Computed values

## MgZnO2 (No. 6), nitrogen on the oxygen site (site 2 of 6), 1 in 16
r2SCAN meta-GGA results
remark: doubtful
largest spin moment on one atom: 0.529 μB

## Mn3WO6 (No. 148)
PBEsol+U results
remark: not the ground state
largest spin moment on one atom: 4.587 μB
experiment: Mn3WO6 (Ni3TeO6-type, R3): ordered moment = 4.4 μB (for Mn, 5 K, neutron powder diffraction)

## Zr2VSe6 (C2/m)
HSE03 results
largest spin moment on one atom: 1.736 μB

## Rb2MnI6 (No. 225), (111) surface plane, 12.8 Å film
mTASK results
largest spin moment on one atom: 4.014 μB

## Ta4Rh5, (100)-oriented film, about 8 Å thick ({110} on the underlying cubic axes), with Co for the outermost Rh
GGA-PBEsol results
remark: doubtful
largest spin moment on one atom: 0.000 μB

## VHf2SeS5 (Cm)
r2SCAN+rVV10 results
largest spin moment on one atom: 1.179 μB
energy of mixing from VHf2Se6 and VHf2S6 in the P-31m structure: -1.067 meV/atom

## Na2UO3 (No. 12), (010) surface plane, 15.3 Å film
r2SCAN meta-GGA results
largest spin moment on one atom: 1.673 μB

## InCrS3, two-dimensional crystal
r2SCAN+rVV10 results
largest spin moment on one atom: 2.926 μB

## HMnOCl (No. 36)
BEEF-vdW results
largest spin moment on one atom: 4.497 μB

## Ba3SrNb2O9 (No. 164), rhenium on the niobium site, 25% Re
r2SCAN+rVV10 results
remark: doubtful: differences from other cells or methods may come from unequal k-meshes, smearings or other settings
largest spin moment on one atom: 0.967 μB

## CuB2C8N8 (No. 12), two-dimensional crystal, 2 layers
SOGGA results
largest spin moment on one atom: 0.663 μB

## KReClF5 (No. 107)
r2SCAN meta-GGA results
largest spin moment on one atom: 1.613 μB

## SrCrF6 (No. 166)
HSE06 hybrid DFT results
largest spin moment on one atom: 2.094 μB

## Li3SbNi2O6 (No. 12)
r2SCAN+SOC results
largest spin moment on one atom: 1.638 μB
largest orbital moment on one atom, in size: 0.078 μB
experiment: ordered moment = 1.62 μB (for Ni, low-temperature neutron powder diffraction)

## delafossite AgInO2 (No. 166), rhenium on the silver site, 1 in 7
r2SCAN+rVV10 results
remark: doubtful: differences from other cells or methods may come from unequal k-meshes, smearings or other settings
largest spin moment on one atom: 2.268 μB

## VCu3O6 (No. 36), (100) surface plane, 7.9 Å film
HSE06 hybrid DFT results
largest spin moment on one atom: 0.780 μB

## CuZrBr6 (No. 5)
r2SCAN+D3(BJ)-ATM results
largest spin moment on one atom: 0.489 μB

## NaTiAlTaO6 (No. 146)
WC results
largest spin moment on one atom: 0.419 μB

## VMo2TaS8 (No. 156), neutral sulfur monovacancy (site 6 of 8), 36-atom cell
HSE03 results
largest spin moment on one atom: 1.126 μB

## Ag3CuF8 (R-3m)
SCAN+rVV10 results
largest spin moment on one atom: 1.090 μB

## In2MnTeO8 (No. 65)
LDA+U results
largest spin moment on one atom: 3.083 μB

## NaTl2AlF6 (No. 225), neutral aluminum monovacancy, 40-atom cell
r2SCAN+D3(BJ)-ATM results
remark: doubtful: the result may have an error that comes from the set-up or the analysis
largest spin moment on one atom: 0.235 μB

## NiIn2GeO6 (No. 146)
r2SCAN+rVV10 results
largest spin moment on one atom: 1.683 μB

## Sr3Gd4O9 (No. 146)
r2SCAN meta-GGA results
largest spin moment on one atom: 6.910 μB

## KAgReBr6 (No. 149)
HSE06 hybrid DFT results
largest spin moment on one atom: 2.629 μB

## PrTeCl (P4/nmm), (100) surface, 4.4 Å film
GGA-PBEsol results
largest spin moment on one atom: 2.071 μB

## Mg4NiO5 (No. 12)
vdW-DF-cx results
largest spin moment on one atom: 1.523 μB

## PdCr2Te4 (No. 141)
HSE06 hybrid DFT results
largest spin moment on one atom: 3.237 μB

## BaTb2PdO5 (No. 127)
HSE06 hybrid DFT results
largest spin moment on one atom: 5.883 μB

## Ac2SiBr2, neutral Ac vacancy in a sheet, 35-atom cell
r2SCAN+D4 results
largest spin moment on one atom: 0.255 μB

## FeCo4Ni (No. 156), (11-20) surface plane, 7.4 Å film
HSE12 results
remark: doubtful: the run may have ended in a false, metastable or unconverged electronic or spin state
largest spin moment on one atom: 3.406 μB

## NiTa2F12 (No. 2), two-dimensional crystal, 2 layers
r2SCAN+rVV10 results
largest spin moment on one atom: 1.775 μB